Within r2SCAN meta-GGA, Sr2In2AlPb (space group P3m1, No. 156) (+3.6% uniaxial strain parallel to [1-100]) is found to have a D(E) averaged from about 0.2 eV below to about 0.2 eV above EF of 0.494 states/eV per atom.
Within DFT (PBEsol), half-Heusler LiZnP (+0.5% uniaxial strain parallel to [001]) is found to have a lowest optical phonon frequency at Γ (imaginary shown as negative) of 236.4 1/cm, an orientationally averaged electronic relative permittivity εr,∞ of 10.01 and a n_avg (long-wavelength limit, mean over directions) of 3.164.
NaSr2LaTi4O12 (space group P-42m, No. 111) (-0.8% (001) biaxial strain) was studied in DFT (PBE), where its volume equals 11.9 Å^3/atom.
rock-salt MgTe (initial structure: P3121) was studied in PBE+D3(BJ), where its volume equals 25.4 Å^3/atom. Experimentally, MgTe (P63mc) has a volume of 33.00 Å³/atom (diffraction).
Ta3VN4O4 (space group Cm, No. 8) was studied in LDA+U (remark: doubtful), where its electron band mass equals 1.39 m_e.
rutile NbO2 (space group P42/mnm) was studied in DFT (PBEsol), where its volume equals 11.9 Å^3/atom. In the lab, NbO2 (I41/a) shows a volume of 11.72 Å³/atom (diffraction).
Within DFT (PBE), PbCdS2 (space group Cm) (-1.5% uniaxial strain along [001]) is found to have a calculated bandgap of 0.99 eV.
8H-SiC was studied in revPBE (remark: doubtful: it includes the strain energy of another functional's geometry), where its ΔEf equals -0.27 eV/atom. In experiments on SiC (phase not stated), the formation enthalpy is -65.3 kJ/mol (298 K, marked uncertain).
Within PET-OMAD-S (machine-learned potential), Sn5Bi3 (space group R3m) (remark: without LO-TO splitting) is found to have a maximum zone-center phonon frequency (no LO-TO splitting) of 111 1/cm.
Within PBE0@PBE, vacancy-ordered double perovskite Cs2SnCl6 (space group Fm-3m, No. 225) (-2% (001) biaxial strain) is found to have a calculated bandgap of 4.63 eV. When unstrained Cs2SnCl6 (vacancy-ordered double perovskite, Fm-3m) is measured, the band gap is 3.9 eV.
Within PBE0@PBE, a two-dimensional crystal of W2S3Se (ε = +1.5% along the shortest lattice translation, zero transverse strain) (remark: doubtful) is found to have a CBM depth below vacuum of 2.95 eV.
Within DFT (PBE), TiO (space group Pm-3m, No. 221) is found to have a D(E) averaged from about 0.2 eV below to about 0.2 eV above EF of 0.835 states/eV per atom.